Simulation summary

HfMo2N (Cmmm)
functional: PBEsol+DMFT
highest long-lived on-site d-electron moment in the paramagnetic (PM) phase: 0.108 μB
largest instantaneous d-shell moment m_inst: 1.757 μB
mass enhancement m*/m: 1.096

monoclinic Cd3In3Bi3SeS2 (Cm, #8)
functional: DFT (LDA)
E_form: -0.2 eV/atom

Mg2HgZnTe4 (Pmm2)
functional: PET-OMat-S (machine-learned potential)
E_form: -0.6 eV/atom

delafossite YCuO2 (R-3m, #166), (11-20) in-plane biaxial strain of +2%
functional: AM05
calculated Eg (direct): 2.737 eV

RbCu4P3 (R-3m)
functional: HSE03
mean atomic volume: 18 Å³ per atom

rock-salt BaO (Fm-3m), -1.2% biaxial strain in the (001) plane
functional: DFT (r2SCAN)
energy difference ΔE with respect to the unstrained lattice: 2.885 meV atom⁻¹
mean in-plane normal stress in the tension-positive convention: -1.872 GPa

rhombohedral WV2C2 (R-3m, #166)
functional: DFT-PBEsol
min. optical phonon freq. at Γ (imag. as negative): 172.1 cm⁻¹

rhombohedral HgGeF6 (R-3, #148)
functional: MGGAC
calculated Eg (direct): 4.046 eV

orthorhombic Cd2SnSe2S2 (Fmm2, #42)
functional: DFT-PBEsol
B0: 27 GPa

tetragonal SrPt3P (I4mm, #107), fixed CaPt3P cell
functional: DFT (r2SCAN)
bulk resistivity × MFP, c direction: 7.959 10⁻¹⁶ Ω m²

tetragonal VCo3Ga2 (P4/mmm, #123)
functional: SOGGA
remark: without LO-TO splitting
highest Γ-point phonon frequency: 309 cm⁻¹

Ti4ZrRh (P4/mmm)
functional: hybrid DFT (HSE06)
E_form: -0.3 eV/atom

trigonal ordered In0.25Al0.75P0.75Sb0.25 (P3m1, #156)
functional: rev-vdW-DF2
directionally averaged hole effective mass (harmonic mean): 0.260 m_e
G_VRH: 35.77 GPa
E_Hill: 90.92 GPa
second-order elastic constant C11: 117.8 GPa
second-order elastic constant C12: 44.04 GPa

ε-iron
functional: DFT (LDA)
mean atomic volume: 10 Å³ per atom
expt.: Fe (Im-3m): volume = 11.73 Å³/atom (diffraction)

BeZnS2 (P-4m2)
functional: GW (G0W0 from PBE)
calculated E_gap: 4.3 eV

rhombohedral MgAl2Se4 (R-3m, #166)
functional: rev-vdW-DF2
mean atomic volume: 24 Å³ per atom

tetragonal Rb2CdGeS4 (I-4, #82)
functional: hybrid DFT (HSE06)
calculated Eg (direct): 3.292 eV
directionally averaged hole effective mass (harmonic mean): 1.320 m_e
G_VRH: 8.83 GPa
E_Hill: 23.91 GPa
second-order elastic constant C11: 60.68 GPa
second-order elastic constant C12: 22.17 GPa

trigonal ScIrCoO6 (P312, #149), fixed LaIrCoO6 cell
functional: DFT-PBEsol
net magnetic moment μ: 0.3 μB per atom

rock-salt BaTe (Fm-3m), at 2 GPa
functional: PET-OMAD-S+D3(BJ) (machine-learned potential)
mean atomic volume: 38 Å³ per atom
expt.: BaTe (Fm-3m) at ambient pressure: volume = 42.62 Å³/atom (diffraction)

K3Bi3TeS2Se3 (Cm)
functional: DFT (r2SCAN)
remark: doubtful: two programs disagree under PBEsol
directionally averaged hole effective mass (harmonic mean): 1.174 m_e

orthorhombic ordered Sn0.25Si0.75 (Cmcm, #63), (100) in-plane biaxial strain of -0.75%
functional: DFT-PBEsol
distance from silicon to the furthest atom in its first coordination sphere: 2.519 Å
strain component in the direction normal to (100): 0.593 %

tetragonal HfGeSe4 (I4_1/a, #88), +1.2% axial strain in the [100] direction
functional: hybrid DFT (HSE06)
N(E) within ~0.4 eV of EF: 0.131 states/eV per atom
energy difference ΔE with respect to the unstrained lattice: 1.191 meV atom⁻¹
uniaxial stress σ (positive in tension): 1.419 GPa

hcp Ni (P63/mmc), +4.5% shear strain between [1-100] and [11-20]
functional: DFT (LDA)
net magnetic moment μ: 0.6 μB per atom
expt.: unstrained Ni (fcc, Fm-3m): saturation moment per atom = 0.6 μB

Fe2P2O7 (C2/m)
functional: rev-vdW-DF2
net magnetic moment μ: 0.7 μB per atom